## alpha-PbO2 in Pbcn, orthorhombic
r2SCAN+rVV10 results
atomic volume: 13.5 Å^3/atom
measured: volume = 13.49 Å³/atom (diffraction)

## CdS in R3m
r2SCAN+D3(BJ)-ATM results
atomic volume: 25.1 Å^3/atom
measured: CdS (F-43m): volume = 24.81 Å³/atom (diffraction)

## In2Ga3P5 in Imm2, orthorhombic
DFT-PBEsol results
atomic volume: 22.1 Å^3/atom

## WCo8 in I4/mmm, tetragonal
DFT-PBEsol results
atomic volume: 10.8 Å^3/atom

## Hf2TiMo9 in Immm, orthorhombic
DFT-r2SCAN results
atomic volume: 16.4 Å^3/atom

## SrLa2Cu6 in P6/mmm, hexagonal
DFT-PBEsol results
atomic volume: 20.2 Å^3/atom

## K4InCl5 in I4/m, tetragonal
PET-OMAD-S (machine-learned potential) results
atomic volume: 30.5 Å^3/atom

## Ru5GeSi4 in P4/mmm
DFT-PBEsol results
atomic volume: 12.6 Å^3/atom